Calculated properties

Within DFT (PBE), Ta6Co7 mu phase is found to have a crystal density of 13.95 g/cm³, an E_hull (compound itself excluded from the hull) of 3 meV atom⁻¹, a cohesion energy of 6.71 eV per atom and an electronic density of states at the Fermi level N(E_F) of 1.05 per eV per atom. LiNbI2Br4 in C2/m was studied in HSEsol, where its magnetic moment equals 0.00 μB per atom. O3-NaCoO2 in R-3m (no spin) was studied in r2SCAN meta-GGA, where its atomic volume equals 9.3 A^3/atom. Li2SnF6 in P-31m was studied in r2SCAN+rVV10, where its K_0 equals 71 GPa. Within PBEsol's harmonic phonons, TlMgF3 fluoroperovskite is found to have a zero-point renormalization of the band gap at fixed lattice parameters of -489 meV and a band gap renormalization at 300 K (fixed lattice) of -716 meV. Li2MnSnSe4 in Pmn21 was studied in r2SCAN+rVV10, where its enthalpy of formation equals -0.95 eV per atom. InVF3 in Pm-3m (element: V) was studied in r2SCAN+U+V, where its average Hubbard interaction ⟨U⟩ by the linear-response (LR) method at the r2SCAN level equals 5.77 eV and its metal–ligand ⟨V⟩ (LR, r2SCAN) equals 1.06 eV. BaSrBe2O(BO3)2 in P312 was studied in r2SCAN+rVV10, where its rigidity modulus equals 36.6 GPa and its elastic modulus equals 99.7 GPa. Within r2SCAN+U, Rb2NaMnO4 in P21/m (remark: the magnetic order is undecided) is found to have a magnetic moment of 0.25 μB per atom. Si2O3(OH)2 in Ccc2 was studied in r2SCAN+rVV10, where its atomic volume equals 11.7 A^3/atom. Cs2CuSbCl6 in Fm-3m was studied in HSE06 hybrid DFT, where its enthalpy of formation equals -1.36 eV per atom. Within DFT (PBE), B2 NiGa is found to have an atomic volume of 12.4 A^3/atom. When it is measured, the volume is 12.02 Å³/atom (diffraction). Within DFT (PBE), Ti3V2Ir2Ge in P-4m2 is found to have an enthalpy of formation of -0.51 eV per atom. Within r2SCAN meta-GGA, Cr3Ti3O8 in R-3m is found to have a largest local moment of 3.15 Bohr magnetons, a μ_0M of 0.60 T, a modulus of the electron spin polarization P(E_F) of 100 % and a lowest energy among non-FM spin configurations, referenced to FM of -24 meV per magnetic atom. Within r2SCAN meta-GGA, Ca2CdP2 in Cmc21 is found to have a crystal density of 3.56 g/cm³, an E_hull (compound itself excluded from the hull) of -51 meV atom⁻¹ and a cohesion energy of 3.49 eV per atom. Ru2O5 in C2/c was studied in PBE0, where its enthalpy of formation equals -0.83 eV per atom. Hf3Rh3Ge2Sb in P-62m was studied in r2SCAN meta-GGA, where its crystal density equals 11.91 g/cm³, its cohesion energy equals 5.94 eV per atom and its electronic density of states at the Fermi level N(E_F) equals 0.525 per eV per atom. Within DFT (PBE), Dy3RuAl3Si2 in P-62m (remark: 4f moments left out) is found to have a magnetic moment of 0.00 μB per atom. Within HSE06 hybrid DFT, YbPtF6 in R-3 is found to have a theoretical band gap E_g of 2.62 eV. Within r2SCAN+rVV10, BaBiO2I in C2/m is found to have a magnetic moment of 0.00 μB per atom. Within r2SCAN+rVV10, SnO in Cmce is found to have an enthalpy of formation of -1.27 eV per atom. Experiment gives SnO (tetragonal, P4/nmm) a formation enthalpy of -286 kJ/mol. AgBr in P-3m1 was studied in HSE06 hybrid DFT, where its theoretical direct band gap equals 0.92 eV, its crystal density equals 5.80 g/cm³ and its E_hull (compound itself excluded from the hull) equals 62 meV atom⁻¹. Experimentally, AgBr (face centered cubic, Fm-3m) has a density of 6.47 g/cm³. Experimentally, AgBr (phase not stated) has a smallest direct gap of 4.44 eV (4.2 K, exciton peak plus binding energy, optical absorption). CuAlPN3 in C2221 was studied in r2SCANh, where its magnetic moment equals 0.00 μB per atom. LuYF6 in P-6 was studied in r2SCAN meta-GGA, where its magnetic moment equals 0.00 μB per atom. Within r2SCAN meta-GGA, Li4TeO5 in P-1 is found to have an atomic volume of 9.1 A^3/atom. Experiment gives it a volume of 9.12 Å³/atom (diffraction). Within r2SCAN+rVV10, Cs2HgI4 in P21/m is found to have a crystal density of 4.90 g/cm³, an E_hull (compound itself excluded from the hull) of -5 meV atom⁻¹ and a cohesion energy of 2.36 eV per atom. BaOsH8 in I-4m2 was studied in r2SCAN meta-GGA, where its crystal density equals 5.27 g/cm³, its E_hull (compound itself excluded from the hull) equals -88 meV atom⁻¹ and its cohesion energy equals 3.26 eV per atom. GdCuSb2 in P4/nmm was studied in r2SCAN meta-GGA, where its atomic volume equals 23.1 A^3/atom. CrVBr6 in Fdd2 was studied in r2SCAN+U, where its largest local moment equals 2.93 Bohr magnetons, its μ_0M equals 0.26 T and its lowest energy among non-FM spin configurations, referenced to FM equals 2 meV per magnetic atom. Within DFT (PBE), RbMnSb in P4/nmm is found to have a crystal density of 4.57 g/cm³, an E_hull (compound itself excluded from the hull) of 88 meV atom⁻¹ and a cohesion energy of 2.66 eV per atom. Within BEEF-vdW, Na2Co2SnSe5 in C2 is found to have an enthalpy of formation of -0.48 eV per atom. Sr2ZnReO6 in I4/m was studied in DFT (PBE), where its theoretical band gap E_g equals 0.00 eV.